crystal & space group & system & method & remark & result & observed \\
\hline
Mg$_{3}$YCa$_{2}$ & P4/mmm & - & DFT-PBEsol & - & formation energy -0.08 eV/atom & - \\
Al$_{2}$PAs & P$\bar{4}$m2 & -1.2% [001] uniaxial strain & hybrid DFT (HSE06) & - & calculated smallest direct gap 2.078 eV & - \\
magnesium antimonate (MgSb$_{2}$O$_{6}$) & C2/m & - & DFT (r2SCAN) & without LO-TO splitting & highest zone-center phonon frequency 811 cm-1 & - \\
Al$_{3}$NiTi$_{2}$ & R$\bar{3}$m & - & hybrid DFT (HSE06) & - & elastic constant C44 98.48 GPa; Poisson's ratio (Hill average) 0.203; longitudinal speed of sound in a polycrystal 7.880 km/s; transverse speed of sound in a polycrystal 4.809 km/s; elastic Debye temperature 646.1 K & - \\
silver tantalate (AgTaO$_{3}$) & C2/m & - & r²SCAN+D3(BJ)-ATM & - & volume 14.1 Å³/atom & AgTaO3 (R3c): volume = 12.10 Å³/atom (diffraction) \\
La$_{2}$PAs & R$\bar{3}$m & - & DFT-PBEsol & - & formation energy -1.55 eV/atom & - \\
V$_{3}$ScO$_{6}$ & R3 & - & DFT-PBEsol & - & volume 10.2 Å³/atom & - \\
AuNiTi$_{4}$ & P4/mmm & - & DFT-PBEsol & - & lowest optical phonon at the zone centre (negative if imaginary) 84.25 cm⁻¹ & - \\
AgInSn2 & Pmm2 & - & hybrid DFT (HSE06) & doubtful: it relaxed to a cell whose proportions differ from the given one's by over 8% & volume 24.5 Å³/atom & - \\
BiCu$_{2}$CsCl$_{6}$ & R$\bar{3}$ & pressurized to 1.5 GPa & DFT (LDA) & - & volume 28.9 Å³/atom & - \\
chalcopyrite AgGaSe2 & I-42d & - & DFT (r2SCAN) & - & shear modulus (Hill average) 17.64 GPa; Young's modulus (Hill average) 48.06 GPa; elastic constant C11 77.73 GPa; elastic constant C12 49.95 GPa; elastic constant C13 50.40 GPa; elastic constant C33 67.76 GPa & C11 = 80.1 GPa (inelastic neutron scattering), C12 = 51.6 GPa (inelastic neutron scattering), C13 = 52.6 GPa (inelastic neutron scattering), C33 = 70.7 GPa (inelastic neutron scattering) \\
InGa3Sb4 & R3m & - & PET-OMat-S (machine-learned potential) & - & bulk modulus 40 GPa & - \\
YCuIn3 & I4mm & - & DFT (LDA) & - & density of states within about 0.2 eV of the Fermi level 0.219 states/eV per atom & - \\
SnAu$_{2}$MgCa & I$\bar{4}$m2 & - & optB86b-vdW & - & density of states within about 0.2 eV of the Fermi level 0.550 states/eV per atom & - \\
CaSr$_{4}$Ba & P4/mmm & - & DFT-PBEsol & without LO-TO splitting & highest zone-center phonon frequency 132 cm-1 & - \\
SnTiO$_{4}$ & I$\bar{4}$m2 & - & LAK & - & volume 12.9 Å³/atom & - \\
PbSi$_{3}$Ge$_{4}$ & R3m & ε$_{biax}$ = -1.5% in the (0001) plane & DFT (r2SCAN) & - & volume 23.1 Å³/atom & - \\
ScPd2Zn3 & P4mm & - & N12 & - & volume 15.3 Å³/atom & - \\
SnGe3S8 & P-4 & - & DFT-PBEsol & - & volume 24.5 Å³/atom & - \\
Sb3O4Br & P4/mmm & - & PBEsol+D3 & - & elastic constant C33 99.21 GPa; elastic constant C44 38.91 GPa; Poisson's ratio (Hill average) 0.273; longitudinal speed of sound in a polycrystal 4.696 km/s; transverse speed of sound in a polycrystal 2.624 km/s; elastic Debye temperature 344.4 K & - \\
CuZrY$_{4}$ & P4/mmm & - & r²SCAN+SOC & - & density of states within about 0.2 eV of the Fermi level 1.116 states/eV per atom & - \\
SnAlTe$_{3}$ & P$\bar{3}$1m & ε$_{biax}$ = +2% in the (0001) plane & rVV10 & - & lowest optical phonon at the zone centre (negative if imaginary) 21.38 cm⁻¹ & - \\
Nb5Cr & Cmmm & - & hybrid DFT (HSE06) & - & calculated band gap 0.00 eV & - \\
InSb$_{3}$N$_{2}$As$_{2}$ & P3m1 & - & r²SCAN+SOC & doubtful: the gap is so narrow that the bands may be inverted & mean electron effective mass 0.59 m_e & - \\